Calculations on Cs2PbCl2At2 (I4/mmm) (+2% uniaxial strain along [110], other dimensions held) with DFT-r2SCAN yield an average nearest-neighbor distance of 3.262 angstrom, a smallest first-neighbour distance of astatine of 3.285 angstrom and a longest At bond length in the first coordination shell of 3.285 angstrom.

With HSE03, we obtain for GaAl2N3 (P63mc) (+1% (0001) biaxial strain) a computed smallest valence-to-conduction band gap at the same k-point of 4.277 eV. In the lab, GaAl2N3 (alloy, P63mc) shows a band gap of 4.87 eV (film, optical transmittance and reflectance).

Calculations on NiAs-type MgSe with mBJ yield a computed smallest valence-to-conduction band gap at the same k-point of 3.580 eV. As measured, MgSe (zincblende, F-43m) has a band gap of 4.0 eV.

Calculations on BiSbTe3 (Pmn21) with r2SCAN+D3(BJ) yield a hole conductivity effective mass (directional harmonic mean) of 0.367 mₑ. When BiSbTe3 (R-3m) is measured, the hole mass is 0.14 m_e (single crystal, cyclotron mass, field normal to sample surface, p-type metallic sample, Shubnikov-de Haas oscillations).

With DFT-PBEsol, we obtain for K2AuCuTe2 (C2/m) a V/N of 35 Å^3/atom.

With SevenNet-l3i5 (machine-learned potential), we obtain for Y6Zn3AlGa2 (Immm) a GH of 21.05 GPa, a VRH Young's modulus of 56.90 GPa, a maximum phonon frequency at Γ (simulation cell) of 218.2 cm-1, a ΔH_mix relative to Y2ZnAl (Fm-3m) and Y2ZnGa (Fm-3m) of 1.235 meV/atom, a Poisson's ratio from the Hill-averaged bulk and shear moduli of 0.352 and a vL (polycrystal) of 4.142 km/s.

Calculations on ZnYSn2 (P4/mmm) (at the lattice parameters of MgYSn2) with DFT-r2SCAN yield an ab-plane ρ × λ of 10.40 10⁻¹⁶ Ω m² and a bulk resistivity × MFP, c direction of 13.56 10⁻¹⁶ Ω m².

With r2SCAN+D3(BJ), we obtain for P2Te (P21/m) (at the lattice parameters of P2Se) an average nearest-neighbor distance of 2.315 angstrom and a ⟨dNN⟩ (Te site, 2-fold coordination) of 2.502 angstrom.